DFT results

* monoclinic Hg₄K₃RbSb₄Te₁₀Se₂ in #6: DFT-r2SCAN volume 38.1 Å3/atom
* orthorhombic K₄Cu₃O₅B in #62: r²SCAN+U rigidity modulus 12 GPa, Young's modulus 33 GPa
* orthorhombic FeSmSrO₄ (001) in #39: r²SCAN+U (remark: may be polar) surface energy γ 1.20 J/m^2
* monoclinic In₂AgCsTe₄ in #15: DFT-HSE06 theoretical band gap 1.59 eV
* Zn2SiO4 in Fd-3m: DFT-r2SCAN volume 9.6 Å3/atom; vs measured: Zn2SiO4 (R-3): volume = 12.52 Å³/atom (diffraction)
* orthorhombic MgSb₂Se₂S₂ (101) in #62: DFT-r2SCAN surface energy γ 0.18 J/m^2
* 2H-tungsten ditelluride (0001) in #194: r²SCAN+rVV10 ionization potential 4.84 eV
* monoclinic Cr₂O₄F in #15: DFT-r2SCAN crystal density 3.48 g cm⁻³, decomposition energy (negative if stable) 4 meV/atom, crystal binding energy relative to isolated atoms 4.93 eV/atom
* wurtzite magnesium sulfide in #186: DFT-r2SCAN static ε_r 6.3; vs measured: MgS (rock salt, Fm-3m): static permittivity = 11
* orthorhombic Mg₃Tl₂Te₄ in #62: r²SCAN+rVV10 ΔE_f -0.71 eV/atom
* trigonal Ge₇Te₈ in #164: DFT-r2SCAN net spin moment 0.00 μB/atom
* orthorhombic Ga₅Mn₁₃Cu₆Te₂₄ in #21: r²SCAN+rVV10 ΔE_f -0.41 eV/atom
* CuZn3C2 in P3m1: DFT-r2SCAN rigidity modulus 39 GPa, Young's modulus 100 GPa
* cubic SnNiLi₂ (111) in #216, non-spin-polarized: DFT-r2SCAN surface energy γ 0.80 J/m^2
* triclinic GaZnHgCuSeS₃ in #1: TASK theoretical E_g^dir − E_g (TASK) 0.00 eV
* trigonal Zr₂ScN₃ in #164: DFT-r2SCAN line resistivity at 8 nm linewidth and 300 K (square cross-section, r2SCAN) 25.5 uOhm cm
* orthorhombic Ag₂RaGeS₄ in #23: DFT-r2SCAN ΔE_f -0.91 eV/atom
* hexagonal W₅Te₂Se₂S₆ in #174: r²SCAN with independent particles and HSE06's gap, at long wavelengths static birefringence Δn (IPA) 0.649, zero-frequency IPA refractive index n(0) 3.54
* Sn2PSe in R-3m, (0001) surface: DFT-r2SCAN surface energy γ 0.22 J/m^2
* orthorhombic perovskite silver niobate (110) in #57: DFT-r2SCAN surface energy γ 0.75 J/m^2
* cubic germanium telluride in #225: DFT-HSE06 theoretical band gap 0.44 eV; vs measured: GeTe (R3m): optical gap = 0.8 eV (crystalline, approximate absorption edge, probably Burstein-shifted above the true gap)
* orthorhombic Sc₈O₅N in #47, spin-orbit: if heavy: linear response in r²SCAN electron-phonon mass enhancement parameter λ 0.44
* rhombohedral Cd₃SrO₄ in #167, element: Sr: harmonic phonons in HSE06 (as a correction to r²SCAN's) lowest HSE06 optical phonon frequency at Γ (negative if imaginary) 69 1/cm, highest Γ-point phonon frequency without LO-TO splitting (HSE06) 546 1/cm, minimum phonon frequency over cell-doubling q-points from HSE06 (negative values denote imaginary frequencies) 27 1/cm, HSE06 most negative phonon frequency (0 if no imaginary modes) 0 1/cm, highest phonon wavenumber from the HSE06 hybrid functional 546 1/cm, ⟨ω_ph⟩ (HSE06) 218 1/cm
* V2FeNiGe2 in P-4m2: DFT-HSE06 theoretical E_g^dir 1.40 eV